According to r2SCAN, Ge5Se5SnTe (space group P3m1) (at 1.5 GPa) has a mean atomic volume of 24.0 A^3/atom.

According to PBEsol, ZrTiAg (space group I4mm) has a Debye temperature ΘD from the average sound velocity of 314.6 K.

At the PBEsol level, BaCl2HgO2Sn (space group Cm) shows a lowest optical phonon frequency at Γ (imaginary shown as negative) of 55.05 1/cm, an ε∞ (isotropic average) of 4.622 and a long-wavelength index of refraction (isotropic average) of 2.150.

According to HSE06, Cu4InSr (space group F-43m) has a theoretical band gap of 0.00 eV.

According to HSE06, tetragonal YC2 (space group I4/mmm) has a formation energy per atom of -0.30 eV per atom. In experiments on it, the formation enthalpy is -90.9 kJ/mol (give or take 0.059, at 298 K, by Knudsen effusion mass spectrometry).

According to HSE06, Bi2HfO6Sr (space group R3) (at 9 GPa) has a volume change of -11.27 %.

According to EAM (force field), Au3Pt (space group C2/m) (+2.4% biaxial strain in the (001) plane) (remark: without LO-TO splitting) has a maximum zone-center phonon frequency (no LO-TO splitting) of 138 1/cm.

At the HSE06 level, B2GeMgO6 (space group R-3) (+1.5% biaxial strain in the (11-20) plane) shows a theoretical band gap of 6.47 eV.

According to rVV10, At4Se3TeY4 (space group Cm) (remark: doubtful: it relaxed to a cell whose proportions differ from the given one's by over 8%) has a hole effective mass (harmonic mean over directions) of 0.440 m_0.

At the r2SCAN level, cesium selenide (space group Fm-3m) shows a theoretical Eg (direct) of 2.680 eV.

According to HSE06, PdS2Ta (space group R-3m) has a formation energy per atom of -0.85 eV per atom.

According to r²SCAN+rVV10, Ni2Pt (space group Cmcm) has a density of electronic states g(E) within roughly 0.2 eV on either side of the Fermi level of 1.100 states/eV per atom, an electron spin polarization in an energy window around EF of -76.63 % and a largest local spin magnetic moment μ_spin of 0.881 μ_B.

At the HSE06+D3 level, Cl6PdS2 (space group P-1) (at 1 GPa) shows a longest Cl bond length in the first coordination shell of 2.295 Å and a volume change of -7.681 %.

According to optB86b-vdW, AuAg2In (space group I4/mmm) has a formation energy per atom of -0.10 eV per atom.

According to SevenNet-l3i5 (machine-learned potential), AgCsO2 (space group C2/c) has a polycrystalline shear modulus in the Voigt-Reuss-Hill approximation of 8.74 GPa, a Young's modulus (Voigt–Reuss–Hill average) of 23.40 GPa, a VRH Poisson's ratio of 0.338, a longitudinal sound speed in the polycrystalline material of 2.845 km s⁻¹, a S-wave velocity of the polycrystalline material of 1.406 km s⁻¹ and a Debye temperature ΘD from the average sound velocity of 159.4 K.

At the r²SCAN+SOC level, Ba4Hg (space group I4/m) shows a formation energy per atom of -0.28 eV per atom.

At the PET-OMAD-S (machine-learned potential) level, Al3CN2Ti6 (space group C2/m) shows a formation energy per atom of -1.11 eV per atom.

At the HISS level, Fe2OS3Zn2 (space group C222) shows a largest local spin magnetic moment μ_spin of 3.547 μ_B.

At the r2SCAN level, HgMgS3Zn (space group Pmm2) (remark: without LO-TO splitting) shows a maximum zone-center phonon frequency (no LO-TO splitting) of 387 1/cm.

At the PBEsol level, NaRbSe (space group P4/nmm) shows a lowest optical phonon frequency at Γ (imaginary shown as negative) of 60.44 1/cm, an ε∞ (isotropic average) of 4.004, a long-wavelength index of refraction (isotropic average) of 2.001 and a birefringence (ne − no) of -0.007.

According to r²SCAN+rVV10, Br6MnPt (space group R-3) has a largest local spin magnetic moment μ_spin of 4.566 μ_B.

According to HSE06, Co2PbSn3 (space group Fmm2) has a mean atomic volume of 18.3 A^3/atom.

According to PBEsol, Na2Se3Zr (space group C2/m) has a mean atomic volume of 23.5 A^3/atom. When Na2Se3Zr (C2/m) is measured, the volume is 23.81 Å³/atom (diffraction).

At the r2SCAN level, Ag3K2RbSb2 (space group R-3m) shows an effective mass of electrons of 0.28 m_0.

At the r2SCAN level, Al2AsIn2Sb3 (space group P-4m2) shows a mean atomic volume of 30.4 A^3/atom.

At the r2SCAN level, Br2I3InK4 (space group C2/m) shows an average distance between Br and its 6 nearest neighbours of 3.387 Å and an average distance between I and its 6 nearest neighbours of 3.496 Å.

At the LDA level, AuBa2P (space group Fm-3m) shows a mean atomic volume of 28.4 A^3/atom.

According to PBEsol, W6MoRh (space group Cmmm) has a mean atomic volume of 15.4 A^3/atom.

According to SevenNet-0+D3(BJ) (machine-learned potential), half-Heusler GePdZr has a mean atomic volume of 19.0 A^3/atom.

According to r2SCAN, AlAs5Ga2In2 (space group I-4m2) has a formation energy per atom of -0.45 eV per atom.

According to PBEsol, C2Ta2TiW (space group Pm) has a formation energy per atom of -0.59 eV per atom.

According to r2SCAN, AgHgMg2Zn2 (space group C2/m) (+0.75% biaxial strain in the (001) plane) (remark: doubtful) has a strain energy of 0.983 meV per atom.